Calculated properties

Q: What does DFT (PBE) give for a (100)-oriented surface of GaIn₂As₃ [No. 119] (8.4 Å thin film)?
A: The IP is 4.84 eV.

Q: What does HSE06@PBE give for a freestanding sheet of B₄N₃P [No. 166] (5-layer) (remark: doubtful)?
A: The IP is 6.52 eV.

Task: estimate the r2SCAN meta-GGA result for a (101̄0)-oriented surface of TaBaS₃ [No. 194] (11.7 Å thin film) (remark: doubtful).
Answer: DOS within ~0.2 eV of EF 0.231 states/eV per atom

Task: estimate the PBE+D3 result for a (001)-oriented surface of GaCsS₂-mC16 (5.5 Å thin film).
Answer: electron affinity χ 1.89 eV

Q: What does DFT (PBEsol) give for a (001)-oriented surface of MnP-type PtGe (6.1 Å thin film)?
A: The surface energy σ is 1.30 J/m².

Q: What does rSCAN give for a (001) slab of IrGe (ca. 9 Å thick)?
A: The WF is 4.69 eV.

Task: estimate the DFT (PBEsol) result for a neutral V_{Al} center (site 3 of 4) in a sheet of Al₈Te₄SeS₃ (32-site supercell) (remark: doubtful).
Answer: WF 4.82 eV

Task: estimate the DFT (PBE) result for a neutral Se vacancy (site 1 of 3) in a sheet of TaSn2S3Se3 (27-atom cell).
Answer: DOS within ~0.4 eV of EF 0.244 states/eV per atom

Q: What does DFT (PBE) give for LaSbTe [P4/nmm] (remark: doubtful: it includes the strain energy of another functional's geometry)?
A: The formation energy is -1.24 eV atom⁻¹.

Q: What does DFT (PBEsol) give for SiGe [No. 51]?
A: The calculated E_gap is 0.21 eV.
As measured, Si0.5Ge0.5 (alloy, amorphous) has an optical gap of 1.43 eV (film, hydrogenated a-Si,Ge:H, about 50 at.% Ge, magnetron sputtered, Tauc plot).

Task: estimate the DFT (PBEsol) result for the (010) surface of W2MoCrN4 [Cm] (4.2 Å film).
Answer: surface energy σ 2.47 J/m²

Task: estimate the GFN1-xTB (tight binding) result for zinc blende AlAs [No. 216].
Answer: polycrystalline shear modulus in the Voigt-Reuss-Hill approximation 27.50 GPa, Young's modulus (Voigt–Reuss–Hill average) 72.71 GPa, elastic stiffness c11 90.77 GPa, elastic stiffness c12 56.61 GPa, elastic stiffness c44 37.85 GPa and νH 0.322
When it is measured, the shear modulus is 42.4 GPa, the Young's modulus is 116 GPa, the C11 is 119.3 GPa (zinc blende, 300 K), the C12 is 57 GPa, the C44 is 57.2 GPa (zinc blende, 300 K) and the Poisson's ratio is 0.3 (zincblende).

Task: estimate the DFT (PBE) result for the (110) surface of L10 NiFe [P4/mmm] (7.1 Å film).
Answer: mean nearest-neighbour distance 2.478 Å, slab thickness d between the centres of the outermost atoms 5.325 Å and shortest interatomic distance 2.470 Å

Task: estimate the PET-OMAD-S (machine-learned potential) result for a (101)-oriented surface of CuO [No. 131] (10.1 Å thin film).
Answer: surface energy σ 0.71 J/m²

Q: What does DFT (PBE) give for InLiTe₂ [No. 156]?
A: The formation energy is -0.57 eV atom⁻¹.

Q: What does r²SCAN+rVV10 give for a neutral S_{W} center (site 2 of 2) in MoW₂TaS₈ [No. 156] (36-site supercell, all Δμ = 0 relative to the elemental phases) (remark: doubtful: it includes the strain energy of another functional's geometry)?
A: The formation energy is 5.90 eV.

Q: What does DFT (PBE) give for NiTiSi₂ [No. 31]?
A: The formation energy is -0.55 eV atom⁻¹.

Q: What does DFT (PBE) give for KScHf2O6 [Pmm2]?
A: The theoretical density is 6.165 g/cc, the lattice parameter along the a axis is 3.650 Å, the length of lattice vector c is 5.013 Å and the mean Hf–neighbor distance (5 nearest neighbors) is 2.022 Å.

Q: What does SevenNet-0 (machine-learned potential) give for a Bi_{Mg} center in Mg₈SiGe₃ [No. 221] (1/16 substitution)?
A: The ΔE_sub is 1.20 eV.

Q: What does RPBE give for a neutral Ta-on-Ti antisite in TaNbTiN3 [P3] (36-atom cell)?
A: The DOS within ~0.4 eV of EF is 0.212 states/eV per atom.

Task: estimate the vdW-DF result for a (101)-oriented surface of IrCoSi₄ [No. 123] (9.6 Å thin film).
Answer: WF 5.03 eV

Q: What does EAM (force field) give for L12 Ag3Au [Pm-3m]?
A: The transverse elastic wave velocity in the polycrystal is 1.634 km s⁻¹ and the Debye temperature from elastic constants is 213.9 K.

Q: What does MACE-MPA-0 (machine-learned potential) give for the (100) surface of PtPdGe2 [Pmn21] (7.3 Å film)?
A: The surface energy σ is 1.07 J/m².

Q: What does PBE+D3(BJ) give for gamma-GaSe [R3m]?
A: The volume per atom is 24.5 Å^3/atom.
Experiment gives GaSe (P63/mmc) a volume of 24.13 Å³/atom (diffraction).

Task: estimate the r2SCAN meta-GGA result for a Co_{Ti} center (site 2 of 2) in VNbTi₂O₈ [No. 1] (1/6 substitution).
Answer: net spin magnetisation per cell 7 μ_B and largest single-site spin moment (m_max) 2.365 μ_B

Q: What does DFT (PBEsol) give for a (110)-oriented surface of CaC2-type LaC₂ (16.5 Å thin film)?
A: The WF is 2.49 eV.

Q: What does DFT (PBE) give for a (100) film of IrCo2Ni (about 10 Å thick ({100} on the underlying tetragonal axes), with Rh for the outermost Co)?
A: The WF is 4.80 eV.

Task: estimate the PET-OMat-S (machine-learned potential) result for a (111)-oriented surface of WK₂Cl₆ [No. 225] (17.3 Å thin film).
Answer: surface energy σ 0.04 J/m²

Q: What does r2SCAN meta-GGA give for a Si_{As} center in cubic GaAs (dopant: Si, 6.25%)?
A: The lattice parameter along the a axis is 5.662 Å, the doped-site bond distance d_avg, averaged over the 4 nearest neighbours is 2.383 Å and the ΔV/V (per-atom volumes) is -0.280 %.

Q: What does rVV10 give for a freestanding sheet of V₂Cl₂FBr₃?
A: The magnetization M is 0.50 μ_B/atom.

Task: estimate the MACE-MPA-0 (machine-learned potential) result for Al₆Co [No. 12] (remark: without LO-TO splitting).
Answer: ω_max(Γ) 327 cm^-1

Task: estimate the DFT (PBEsol) result for Mo₆Ti [No. 12].
Answer: shortest interatomic distance 2.676 Å